Simulation summary

We ran an optimally tuned hybrid (PBE-based, with a spin-orbit correction) on K₄WO₄Te (space group Pm) and found that its theoretical excess of the least direct gap over the band gap, by the optimally tuned hybrid is 0.07 eV.
When HfNi₄Pt (space group F4̄3m) is calculated with DFT (r2SCAN), the formation energy is -0.52 eV/atom.
When BaBi3O5Cl (space group Cm) is calculated with hybrid DFT (HSE06), the theoretical least direct gap is 2.44 eV.
When BaMg₂Br₆ (space group P3̄1m) is calculated with hybrid DFT (HSE06), the theoretical band gap is 5.64 eV.
When Mn₅F₆ (space group R3̄m) is calculated with r²SCAN+U, the largest atomic moment is 4.27 μB, the magnetisation is 0.25 T, the size of the spin polarisation at Fermi level is 100 % and the lead of parallel spins over the best other order is -138 meV per magnetic atom.
When ScFeC₂ (space group P4/nmm) is calculated with DFT (r2SCAN), the density is 5.00 g/cm³, the energy above competing phases is 38 meV/atom, the cohesive energy is 6.27 eV/atom and the states at Fermi level is 0.27 per eV per atom.
We ran r²SCAN+rVV10 on K₂PbCl₆ (space group Fm3̄m) and found that its net magnetic moment is 0.00 μB/atom.
When IrBi2 (space group P-31m) is calculated with DFT (r2SCAN), the volume is 26.0 Å³/atom.
When K₂HfF₆ (space group P6̄2m) is calculated with DFT (r2SCAN), the net magnetic moment is 0.00 μB/atom.
We ran rev-vdW-DF2 on TlAuO (space group Fmmm) and found that its net magnetic moment is 0.00 μB/atom.
We ran r²SCAN+D4 on LaOI (space group P4/nmm) and found that its volume is 26.8 Å³/atom. In experiments on LaOI (P4/nmm), the volume is 26.12 Å³/atom (diffraction).
We ran hybrid DFT (HSE06) on LiBe(SO₄)F (space group Cc) and found that its theoretical band gap is 8.33 eV.